MgTaIrZn(1 1 0) surface (F4̄3m, #216), 17.7 Å film by r2SCAN+SOC -> surface energy per unit area 1.86 J m-2
YSc₆GaN₈ (Pmm2, #25), P_{N} defect (site 4 of 8), 1 in 16 by r2SCAN+rVV10+SOC (remark: doubtful: it includes the strain energy of another functional's geometry) -> substitutional energy 3.73 eV
YPd2Sn (Fm-3m) by DFT (PBEsol) -> calculated energy band gap 0.00 eV; vs measured: band gap = 0 eV (a metal, no gap)
VCr₂Mn₃ (P4/mmm, #123), neutral Va_{Mn} defect (next to 4 Cr and 4 V), 24-atom cell by r2SCAN meta-GGA (remark: doubtful: a missing or small moment may come from starting with too little spin, or none) -> DOS near EF (about ±0.4 eV) 1.107 states/eV per atom
platinum ditelluride (P3̄m1, #164), Ge_{Te} defect, 1 in 18 by optB88-vdW -> DOS near EF (about ±0.4 eV) 0.363 states/eV per atom
Cs₂AgBiI₅Br (I4mm, #107) by DFT (PBEsol) (remark: doubtful: the cell and its end members may not have kept one structure) -> E_mix (ref. Cs₂AgBiBr₆ and Cs₂AgBiI₆, both Fm3̄m) 3.869 meV per atom
NbPt₂(1 1 0) surface (I4/mmm, #139), 11.9 Å film by vdW-DF-cx -> work function φ 4.66 eV
Ti₃AlC (Pm3̄m, #221), Zn_{Ti} defect, 1 in 24 by HSE06 hybrid DFT -> substitutional energy 1.75 eV
ZrRh₈Sb₂ (Immm, #71) by r2SCAN meta-GGA -> V/N 16.0 Å³ per atom
BaZnGa (Pnma, #62), neutral Znᵢ defect, 24-atom cell by r2SCAN meta-GGA -> DOS near EF (about ±0.4 eV) 0.515 states/eV per atom
ordered Ta₀.₅Nb₀.₅W₀.₅Mo₀.₅(1 1 0) surface (F4̄3m, #216), 9.1 Å film by r2SCAN meta-GGA -> surface energy per unit area 2.86 J m-2
Ca₃Ir₄Ge₄ (I4̄3m, #217), neutral Ge_{Ir} defect, 33-atom cell by HSE06 hybrid DFT -> DOS near EF (about ±0.4 eV) 0.205 states/eV per atom
tellurium(IV) oxide(1 0 0) surface (Fdd2, #43), 9.7 Å film by HSE06 hybrid DFT -> calculated smallest direct gap 4.191 eV; vs measured: bulk TeO2 (alpha-TeO2 (paratellurite), P41212): smallest direct gap = 3.79 eV (powder, diffuse reflectance spectroscopy)
Sr₂Pt₂In(0 1 0) surface (C2/c, #15), 8.9 Å film by r2SCAN+SOC -> DOS near EF (about ±0.2 eV) 0.442 states/eV per atom
LaY₂Fe₉ (R3̄m, #166), neutral Vac_{Fe} defect (site 1 of 3), 36-atom cell, from the pure elements by DFT (PBEsol) -> ΔEf 2.48 eV
wolframite-type iron orthovanadate(0 0 1) surface (P2/c, #13), 9.5 Å film by DFT-LDA (remark: not the ground state; doubtful: it includes the strain energy of another functional's geometry) -> surface energy per unit area 1.24 J m-2
V₅Au (Cmmm, #65) by HSE12s -> DOS near EF (about ±0.4 eV) 0.714 states/eV per atom
K₃OBr(1 0 0) surface (P4/mbm, #127), 7.3 Å film by HSE06 hybrid DFT -> conduction band minimum below the vacuum level 0.91 eV
RuRh₂Pt(1 0 0) surface (I4/mmm, #139), 9.5 Å film by OFR2 (remark: doubtful: it includes the strain energy of another functional's geometry) -> surface energy per unit area 2.77 J m-2
MgLa₂Ni₄Sb₃ (P4̄m2, #115), neutral Vac_{La} defect, 30-atom cell, from the pure elements by PET-OMat-S (machine-learned potential) -> ΔEf 3.61 eV
Ag₂CdP₂S₆ (C2/c, #15), sheet, 1 layer by HSE06+D3 -> cleaving energy 0.26 J m-2
Ti₄N (Cmmm, #65), neutral Vac_{Ti} defect (15-fold site), 30-atom cell by r2SCAN+rVV10 -> DOS near EF (about ±0.4 eV) 0.915 states/eV per atom
calcium fluorotitanate(1 1 0) surface (Fm3̄m, #225), 11.6 Å film by DFT (PBEsol) -> surface energy per unit area 0.50 J m-2
Na₂PtS₂(0 1 0) surface (Immm, #71), 9.9 Å film by r2SCAN meta-GGA (remark: doubtful: the gap is so narrow that the bands may be crossed or inverted) -> calculated energy band gap 0.07 eV
Sc7CBr12 (R3) by DFT (PBEsol) -> DOS near EF (about ±0.4 eV) 0.405 states/eV per atom
Ti₆CuAl₅ (Cmmm, #65), Hf_{Ti} defect (next to 6 Al, 2 Cu and 4 Ti), 1 in 18 by r2SCAN+SOC (remark: doubtful: it includes the strain energy of another functional's geometry) -> substitutional energy 0.27 eV
V₂Au₃ (P4/nmm, #129) by HSE06 hybrid DFT (remark: doubtful: the cells may be in different spin or electronic states, so their differences needn't come from the stated change) -> net magnetization 0.63 μ_B/atom
TiW₂Mn (F4̄3m, #216) by DFT (PBEsol) -> B0 257 GPa
double perovskite La₂MnNiO₆ (P2₁/c, #14) by HSE06 hybrid DFT -> minimum nearest-neighbour distance 1.893 Å
FeSi2 (P4/mmm), (001) surface, 15.3 Å film by HSE06 hybrid DFT -> calculated energy band gap 0.00 eV; vs measured: bulk FeSi2 (beta (orthorhombic), Cmce): band gap = 0.81 eV (single crystal, 4 K, optical transmission)
Fe3CoPt4 (P4/mmm), (110) surface, 3.8 Å film by HISS (remark: doubtful: the cells may be in different spin or electronic states, so their differences needn't come from the stated change) -> work function φ 4.93 eV
InAlB4N6 (P3m1) by mBJ -> calculated maximum gap around the Fermi energy 0.482 eV, calculated occupied-unoccupied gap 0.482 eV